Crystal	Space group	System	Functional	Result	experiment
PdPtZnTe6	P312	-	HSE06	density of states within about 0.2 eV of the Fermi energy 0.379 states/eV per atom	-
Sc2MnNi intermetallic	P4/mmm	-	BEEF-vdW	density of states within about 0.2 eV of the Fermi energy 0.963 states/eV per atom; average band velocity magnitude at EF 3.066 10⁵ m/s; spin polarization near EF -37.12 %; largest local spin magnetic moment μ_spin 2.597 μB	-
cobalt boride (Co2B)	P6_3/mmc	in the Pt2B lattice	r²SCAN+SOC	density of states within about 0.2 eV of the Fermi energy 0.729 states/eV per atom; largest local spin magnetic moment μ_spin 1.556 μB; max. abs. orbital moment on a single atom 0.091 μB	unstrained Co2B (I4/mcm): ordered moment 0.81 μB (single crystal, for Co, magnetometry)
RuNiPt6	I4/mmm	-	rSCAN	density of states within about 0.2 eV of the Fermi energy 1.478 states/eV per atom	-
titanium platinum telluride (TiPtTe4)	P2/m	P = 6 GPa	OFR2	density of states within about 0.2 eV of the Fermi energy 0.564 states/eV per atom	-
BaPdAuGa intermetallic	R3m	-	optPBE-vdW	density of states within about 0.2 eV of the Fermi energy 0.519 states/eV per atom; average band velocity magnitude at EF 5.792 10⁵ m/s	-
aluminum vanadium selenide (AlVSe4)	P2/m	in the AlTaSe4 lattice	r²SCAN+D3(BJ)	density of states within about 0.2 eV of the Fermi energy 0.540 states/eV per atom; spin polarization near EF 43.41 %; largest local spin magnetic moment μ_spin 1.010 μB	-
NbMnRuGa	F-43m	-4.5% biaxial strain in the (001) plane, other dimensions held	r²SCAN+rVV10	density of states within about 0.2 eV of the Fermi energy 0.707 states/eV per atom; average band velocity magnitude at EF 2.249 10⁵ m/s; spin polarization near EF -92.87 %; largest local spin magnetic moment μ_spin 1.129 μB; strain energy Es 96.85 meV/atom; mean biaxial stress (tension positive) -27.48 GPa	-
indium phosphide (In4P)	P-3m1	-	r²SCAN	density of states within about 0.2 eV of the Fermi energy 0.281 states/eV per atom	-
Cd4SSe2Te	P4/mmm	at 1.5 GPa	LDA	density of states within about 0.2 eV of the Fermi energy 0.260 states/eV per atom	-
MoCo4Ga3 intermetallic	P4/mmm	-	r²SCAN	density of states within about 0.2 eV of the Fermi energy 0.591 states/eV per atom; shear modulus (VRH average) 102.5 GPa; Young's modulus E in the Hill approximation 266.6 GPa; elastic modulus C11 343.9 GPa; elastic modulus C12 142.8 GPa; elastic modulus C13 188.9 GPa	-
TiMo3 intermetallic	Fm-3m	biaxially strained by +3% in the (111) plane, cell otherwise fixed	r²SCAN+rVV10	density of states within about 0.2 eV of the Fermi energy 0.850 states/eV per atom; average band velocity magnitude at EF 5.308 10⁵ m/s	-